Simulation summary

Crystal & Space group & System & Method & Remark & Result & experiment \\
\hline
LaN$_4$Ta$_2$ & Cmcm & point defect Lu$_\text{La}$, 1 out of 6 & HSE06 & - & electronic DOS in a window of about ±0.4 eV centered on the Fermi energy 0.133 states/eV per atom & - \\
perovskite H$_3$LiNi & - & point defect N$_\text{H}$, 1 out of 24 & LDA & doubtful: it includes the strain energy of another functional's geometry & substitution energy 1.89 eV & - \\
MnCr2WO8 & Cmmm & - & r2SCAN & not the ground state & electronic DOS in a window of about ±0.4 eV centered on the Fermi energy 0.233 states/eV per atom; spin polarisation in the vicinity of the Fermi level 96.86 %; largest atomic spin magnetic moment 2.937 μB & - \\
Co$_2$Ge$_3$Ni$_2$Pd$_2$ & Amm2 & - & r2SCAN & - & largest atomic spin magnetic moment 1.465 μB & - \\
ordered Hf$_{0.5}$Zr$_{1.5}$Au & P4mm & - & SevenNet-l3i5 (machine-learned potential) & - & lowest Γ-point phonon frequency excluding acoustic modes (imaginary reported as negative) 50.63 1/cm & - \\
GaO$_4$V & Cmcm & point defect Ge$_\text{Ga}$, 1 out of 6 & HSE06 & - & calculated largest energy gap near the Fermi level 3.345 eV; calculated highest occupied to lowest unoccupied eigenvalue gap 0.648 eV; total magnetic moment per cell 1 μB; largest atomic spin magnetic moment 0.426 μB & - \\
AgGaSTe(0 1 0) surface & Cc & 8.4 Å thick & PBEsol & - & surface energy per unit area 0.34 J/m^2 & - \\
Cs2PtHgBr6 & I4/mmm & - & SCAN+rVV10 & doubtful: it includes the strain energy of another functional's geometry & E$_{form}$ -1.26 eV per atom & - \\
Al$_4$CuNi$_3$ & Im-3m & point defect Zn$_\text{Al}$, 1 out of 16 & HSE06 & - & substitution energy 0.76 eV & - \\
ordered Cd$_{0.5}$Zn$_{0.5}$Se$_{0.5}$Te$_{0.5}$ & Pmn2$_1$ & point defect Cu$_\text{Zn}$, 1 out of 8 & LDA & doubtful: it includes the strain energy of another functional's geometry & substitution energy 1.35 eV & - \\
SrCu2AsSb & P4/nmm & - & OFR2 & - & electronic DOS in a window of about ±0.2 eV centered on the Fermi energy 0.385 states/eV per atom & - \\
NdRu₂Ge₂(100) surface & I4/mmm, tetragonal & thickness t = 6.3 Å & r2SCAN & - & surface energy per unit area 2.01 J/m^2 & - \\
MgCd3SeTe3 & R3m & neutral Te vacancy (site 3 of 3), 32-atom cell & r2SCAN & - & mean radial shift ⟨Δr⟩ of the defect's first neighbours (negative if inward) -0.367 Å; largest atomic shift in the host crystal 0.960 Å & - \\
Mo$_3$S$_2$Se$_4$ & - & sheet & EV93 & - & calculated largest energy gap near the Fermi level 1.597 eV; calculated highest occupied to lowest unoccupied eigenvalue gap 1.597 eV & - \\
Al$_4$Co$_2$TaTi & Pmm2 & point defect V$_\text{Ti}^{×}$, 32-atom host supercell & HSE06 & - & electronic DOS in a window of about ±0.4 eV centered on the Fermi energy 0.391 states/eV per atom & - \\
Hf5TaC6 & C2/m & (010) surface, 14.6 Å film & HSE06 & doubtful: it includes the strain energy of another functional's geometry & surface energy per unit area 3.81 J/m^2 & - \\
Au$_4$Bi$_3$Sn$_2$(0 1 0) surface & C2/m & 4.2 Å thick & PBEsol & - & vacuum work function 4.40 eV & - \\
pyrite-type O$_2$Sn & - & point defect Pt$_\text{Sn}$, 1 out of 16 & r2SCAN & - & cell parameter a 5.090 Å; mean dopant-site bond length (CN = 6) 2.030 Å; volumetric strain based on volume per atom -0.610 % & - \\
rock-salt AgCl(0 0 1) surface & - & 10.9 Å thick & PBE0@PBE & - & conduction band minimum below the vacuum level 3.78 eV & AgCl (Fm-3m): electron affinity 3 eV \\
InRuSc$_2$(1 1 0) surface & P4/mmm & 6.9 Å thick & r2SCAN & - & calculated band-gap energy 0.00 eV & - \\
Co5Pt3Ge4 & Pm & - & PBEsol & doubtful: the cell and its end members may not have kept one structure & mixing energy relative to Co$_2$Ge and Pt$_2$Ge in the Pnma structure 45.87 meV atom⁻¹ & - \\
InPd$_8$Sn$_2$ & Immm & point defect V$_\text{Sn}^{×}$, 33-atom host supercell & r2SCAN & - & electronic DOS in a window of about ±0.4 eV centered on the Fermi energy 0.396 states/eV per atom & - \\
inverse Heusler CoGeMn$_2$ & - & - & PBEsol & doubtful & cell parameter a 5.664 Å & a = 5.8 Å (polycrystal, powder XRD) \\
CoITe & Pmmn & - & HSE06 & - & calculated band-gap energy 0.00 eV & - \\